vdW-DF3-opt2 run on rock-salt KBr [Fm-3m] finished: elastic stiffness coefficient c33 = 43.2 GPa, elastic stiffness coefficient c44 = 5.0 GPa, elastic stiffness coefficient c66 = 5.0 GPa [measured: C44 5.07 GPa (NaCl structure, single crystal, 298 K, adiabatic, ultrasonic)]
HSEsol run on AlV4S8 [F-43m] finished: calculated minimum direct band gap = 1.49 eV
OFR2 run on Sr [Fm-3m] finished: speed of sound for longitudinal waves = 2.74 km/s, shear sound velocity = 1.44 km/s, T_D = 123 K [measured: longitudinal speed of sound 2780 m/s (293 K), transverse speed of sound 1520 m/s, or 1.52 km/s, Debye temperature 147 K (low temperature)]
r2SCANh run on gadolinium gallium garnet (Gd3Ga5O12) finished: cell parameter a = 12.349 Å [measured: a = 12.376 Å (garnet, flux grown)]
HISS run on NaCl-type YbS, single point on the r2SCAN geometry finished: calculated minimum direct band gap = 1.42 eV
HSEsol run on wurtzite InN finished: elastic stiffness coefficient c33 = 249 GPa, elastic stiffness coefficient c44 = 56.0 GPa, elastic stiffness coefficient c66 = 62.3 GPa [measured: InN (P63mc): C33 265 GPa (film, grazing-incidence inelastic x-ray scattering), C44 55 GPa (film, grazing-incidence inelastic x-ray scattering), C66 58 GPa (film, grazing-incidence inelastic x-ray scattering)]
r2SCAN0 run on ferroelectric Sn2P2S6, single point on the r2SCAN geometry (remark: it relaxed far from the starting structure) finished: calculated E_gap = 3.67 eV
PBE run on ZnCr2O4 [Fd-3m] finished: highest zone-center phonon frequency with LO-TO splitting = 645 cm-1
HSE06+D3 run on antifluorite Li2Te finished: V/N = 20.7 Å³ per atom [measured: volume 22.93 Å³/atom (diffraction)]
vdW-DF3-opt2 run on SrMn2As2 [P-3m1] finished: μ_spin(Mn) = 3.42 Bohr magnetons [measured: ordered moment 3.6 μB (trigonal CaAl2Si2-type, for Mn, neutron diffraction)]
LDA run on orthorhombic BaBr2 [Pnma] finished: cell parameter a = 8.020 Å, b lattice parameter = 4.809 Å, c lattice constant = 9.709 Å [measured: a = 8.276, b = 4.956, c = 9.919 Å (diffraction, on the paper's own axes)]
B3LYP run on high-temperature GeS2 (remark: it relaxed far from the starting structure) finished: calculated minimum direct band gap = 3.76 eV
B3LYP run on rhombohedral LaAlO3 [R-3c] finished: isotropic modulus of rigidity = 108 GPa, orientation-averaged Young's modulus = 272 GPa, orientation-averaged Poisson's ratio = 0.261, elastic stiffness coefficient c11 = 344 GPa, elastic stiffness coefficient c12 = 126 GPa, elastic stiffness coefficient c13 = 95.7 GPa [measured: C11 337 GPa (Brillouin scattering and ultrasound), C12 151 GPa (Brillouin scattering and ultrasound), C13 93 GPa (Brillouin scattering and ultrasound)]
r2SCAN run on L12 PdCu3 finished: cell parameter a = 3.673 Å [measured: a = 3.662 Å (α', ordered Cu3Au type)]
rVV10 run on W5B21 [P6_3/m] finished: V/N = 8.7 Å³ per atom
revPBE run on α-TeO2 [P4_12_12] finished: calculated minimum direct band gap = 2.84 eV [measured: smallest direct gap 3.79 eV (alpha-TeO2 (paratellurite), powder, diffuse reflectance spectroscopy)]